First-principles data

| formula | symmetry | system | experiment | method | remark | result |
|---|---|---|---|---|---|---|
| Ca3Cr2O6 | C2/m | - | - | r2SCAN+U | the magnetic order is undecided | net magnetization 0.00 Bohr magnetons per atom |
| orthorhombic ScZrGe | Pnma | - | - | r2SCAN | - | net magnetization 0.56 Bohr magnetons per atom |
| Mn4CBr4 | I-4 | - | - | r2SCAN+rVV10 | - | net magnetization 0.00 Bohr magnetons per atom |
| Mg3CdS4 | I-42m | - | - | HSEsol | - | formation energy per atom -1.37 eV atom⁻¹ |
| tetragonal TiV2Ge2 | P4/mbm | - | - | r2SCAN | - | formation energy per atom -0.42 eV atom⁻¹ |
| Ir2P2SeS | P21 | - | - | r2SCAN | - | density ρ 9.73 g cm⁻³; formation energy with respect to competing phases 25 meV/atom; cohesion energy 5.21 eV atom⁻¹ |
| triclinic BeHB2O4(OH) | P1 | - | - | r2SCAN0 | - | net magnetization 0.00 Bohr magnetons per atom |
| triclinic KFeI4 | P-1 | - | - | r2SCAN+rVV10 | - | net magnetization 0.00 Bohr magnetons per atom |
| monoclinic KGdPdO3 | C2/m | - | - | r2SCAN | - | theoretical smallest direct gap 1.29 eV |
| monoclinic Mg2PtCuIn2 | C2 | - | - | PBE | - | formation energy with respect to competing phases 16 meV/atom |
| trigonal Cs2Bi2Ga2O7 | P-3m1 | - | - | r2SCAN | - | net magnetization 0.00 Bohr magnetons per atom |
| rhombohedral LiAl2RuO6 | R3 | - | - | r2SCAN | - | maximum local magnetic moment 1.52 Bohr magnetons; magnetization 0.00 T; magnetic energy difference ΔE = E_other − E_FM (lowest-energy other order) -19 meV per magnetic atom |
| Lu2NbO5(OH) | P-1 | - | - | HSE06 | - | theoretical energy band gap 5.02 eV |
| trigonal KGaMo2O8 | P-3m1 | - | - | r2SCAN | - | theoretical smallest direct gap 4.49 eV |
| tetragonal CsMgSb | P4/nmm | - | - | r2SCANh | - | theoretical energy band gap 1.58 eV |
| cubic CsV4Sb12 | Im-3 | double counting: fixed, kelvin: 600 | - | PBEsol+DMFT at 600 K with a fixed double counting | - | magnetic-ion PDOS normalized to the total DOS at the poorer DMFT gap edge (0 when the gap is absent or determined by a wide band) 0.0 % |
| Ca4Mn3O7 | R3 | - | - | r2SCAN+U | - | net magnetization 0.00 Bohr magnetons per atom |
| maldonite (Au2Bi) | - | - | - | r2SCAN | - | shear modulus of elasticity 23 GPa; Young's modulus (Y) 65 GPa |
| monoclinic KCuFe2Se4 | P2/c | - | - | r2SCAN | - | formation energy per atom -0.66 eV atom⁻¹ |
| tetragonal Cs5GdS4 | I-4 | - | - | PBE | - | net magnetization 0.70 Bohr magnetons per atom |
| γ-PbGe4O9 | - | - | volume 12.59 Å³/atom (diffraction) | r2SCAN | - | volume per atom 12.8 A^3/atom |
| triclinic BaGa2GeTe6 | P1 | - | - | HSEsol | - | theoretical energy band gap 1.52 eV |
| monoclinic CeGd2NpO6 | Pm | - | - | r2SCAN | - | density ρ 8.78 g cm⁻³; formation energy with respect to competing phases 36 meV/atom; cohesion energy 6.93 eV atom⁻¹ |
| rhombohedral Nb4Ru3 | R-3 | - | - | PBE | - | density ρ 9.89 g cm⁻³; cohesion energy 7.10 eV atom⁻¹; N(E_F) 1.18 per eV per atom |
| tetragonal Os2Al3 | I4/mmm | - | - | PBE | - | density ρ 10.98 g cm⁻³; formation energy with respect to competing phases 20 meV/atom; cohesion energy 5.89 eV atom⁻¹; N(E_F) 0.35 per eV per atom |
| cubic Ni4TiGeO8 | F-43m | - | - | PBEsol+DMFT at 600 K, paramagnetic | - | max. local √⟨m_z²⟩ (DMFT) 1.91 Bohr magnetons; maximum single-axis long-lived local moment of the paramagnetic phase from DMFT 1.9 Bohr magnetons; PM-phase electronic gap within DMFT 4.0 eV |
| Dy2RhAg | Fm-3m | compare: mixture | - | BEEF-vdW | - | formation energy calculated with the BEEF-vdW functional -0.589 eV atom⁻¹; BEEF-vdW ensemble standard deviation of the formation energy 0.110 eV atom⁻¹; ensemble uncertainty of the reaction energy for formation from the competing phases 8 meV/atom; share of ensemble functionals that energetically favor it over the mixture of competing phases 0.0 % |
| orthorhombic Cd3AsAt3 | Amm2 | - | - | r2SCAN | - | volume per atom 39.6 A^3/atom |
| tetragonal ordered Ba0.5Sr0.5S2 | P4/nbm | - | - | r2SCAN+rVV10 | - | density ρ 3.85 g cm⁻³; formation energy with respect to competing phases 51 meV/atom; cohesion energy 4.41 eV atom⁻¹ |
| hexagonal Ag4GeTe3 | P63/mmc | - | - | PBE | - | density ρ 7.13 g cm⁻³; formation energy with respect to competing phases 26 meV/atom; cohesion energy 2.67 eV atom⁻¹ |
| tetragonal SrAl2Se4 | I-4 | - | - | PBE | - | density ρ 3.82 g cm⁻³; formation energy with respect to competing phases 51 meV/atom; cohesion energy 3.93 eV atom⁻¹ |
| tetragonal CsMn4As3 | P4/mmm | - | - | r2SCAN+rVV10 | - | net magnetization 0.00 Bohr magnetons per atom |